First-principles data

Task: estimate the DFT-PBEsol result for Pb$_{2}$HgSeTe$_{2}$ [P-3m1, trigonal] (remark: doubtful: it includes the strain energy of another functional's geometry).
Answer: formation energy -0.27 eV/atom

Q: What does WC give for a 2D form of SnGeS$_{2}$Se$_{2}$ (-2% uniaxial strain along the shortest lattice vector)?
A: The electron affinity is 5.51 eV.

Q: What does DFT (LDA) give for GeSSe [P3m1] (-1% uniaxial strain along [11-20])?
A: The computed band-gap energy is 0.00 eV.

Task: estimate the PBE+D3(BJ) result for InS [C2/m, monoclinic].
Answer: total-energy difference E − E_P63/mmc -11.44 meV/atom

Q: What does DFT-PBE give for Mg$_{2}$HgSeTe$_{2}$ [I-4m2, tetragonal]?
A: The mean atomic volume is 32.5 Å3/atom.

Task: estimate the DFT-PBEsol result for a 2D form of TiZrPTe$_{2}$.
Answer: D(E) averaged from about 0.2 eV below to about 0.2 eV above E$_{F}$ 0.472 states/eV per atom

Q: What does MACE-MPA-0 (machine-learned potential) give for Sc$_{2}$GeHfO$_{7}$ [Cm, monoclinic]?
A: The mean atomic volume is 13.9 Å3/atom.

Task: estimate the DFT-r2SCAN result for CsW$_{3}$Cl$_{9}$ [P-3, trigonal] (-1.6% (0001) biaxial strain).
Answer: lattice strain Δd/d$_{0}$ of the (0001) planes 4.522 %

Task: estimate the DFT-PBEsol result for SiO2 [Pna21] (+3.6% uniaxial strain along [010], other dimensions held).
Answer: energy difference ΔE with respect to the unstrained lattice 2.226 meV/atom and uniaxial stress σ (positive in tension) 1.662 GPa

Task: estimate the PET-OMat-S (machine-learned potential) result for CsYCd$_{8}$ [C2/m, monoclinic].
Answer: incompressibility 17 GPa

Task: estimate the r²SCAN+rVV10 result for RbAsF$_{6}$ [R-3, rhombohedral].
Answer: electron effective mass 0.86 m₀

Q: What does GW (G0W0@PBE) give for rutile HfO$_{2}$?
A: The computed band-gap energy is 5.66 eV.
In experiments on HfO2 (phase not stated), the band gap is 5.6 eV.

Q: What does DFT-PBE give for ScCuS$_{2}$ [P3m1, trigonal] (remark: without LO-TO splitting)?
A: The highest Γ-point phonon frequency is 354 1/cm.

Q: What does PBE+D3(BJ) give for MoSeTe [P-6m2, hexagonal] (-2.25% (0001) biaxial strain)?
A: The mean atomic volume is 21.1 Å3/atom.

Task: estimate the r²SCAN+D3(BJ) result for SnWS2Se2 [P3m1].
Answer: D(E) averaged from about 0.4 eV below to about 0.4 eV above E$_{F}$ 0.203 states/eV per atom

Q: What does DFT-PBE give for a 2D form of GeS?
A: The ionization potential is 5.07 eV.

Q: What does DFT-PBEsol give for antiperovskite La$_{3}$AlC (+1.5% (001) biaxial strain)?
A: The D(E) averaged from about 0.2 eV below to about 0.2 eV above E$_{F}$ is 0.796 states/eV per atom.

Q: What does PBE+D3(BJ) give for 1T-PtSe$_{2}$ (uniaxial strain ∥ [1-100]: +1.2%)?
A: The minimum optical phonon frequency ω$_{min}$ at the Γ point (imaginary modes negative) is 155.7 1/cm.

Task: estimate the DFT-r2SCAN result for ThSb$_{2}$ [P4/nmm, tetragonal] (cell parameters taken from ThBi$_{2}$).
Answer: average nearest-neighbor distance 3.281 angstrom and average distance from the Sb site to its first coordination shell 3.328 angstrom

Q: What does PET-MAD-S 1.6+D3(BJ) (machine-learned potential) give for BaSr$_{3}$F$_{8}$ [R-3m, rhombohedral] (+0.5% (0001) biaxial strain)?
A: The energy difference ΔE with respect to the unstrained lattice is 0.316 meV/atom and the avg. in-plane stress (+ = tension) is 0.596 GPa.

Task: estimate the DFT-r2SCAN result for Cd$_{4}$P$_{6}$ICl [C2, monoclinic].
Answer: mean atomic volume 23.5 Å3/atom

Q: What does DFT-PBEsol give for PtNiGeSi [P2$_{1}$, monoclinic] (+3% (100) biaxial strain, out-of-plane dimension fixed)?
A: The average nearest-neighbor distance is 2.435 angstrom, the minimum first-shell distance around Ge is 2.475 angstrom and the longest Ge bond length in the first coordination shell is 2.993 angstrom.

Q: What does DFT-PBEsol give for alpha-WSi$_{2}$ (uniaxial strain ∥ [001]: -1%)?
A: The mean atomic volume is 13.3 Å3/atom.
Experimentally, unstrained WSi2 (I4/mmm) has a volume of 13.48 Å³/atom (diffraction).

Task: estimate the DFT-PBE result for NbReB [Fmmm, orthorhombic].
Answer: formation energy -0.38 eV/atom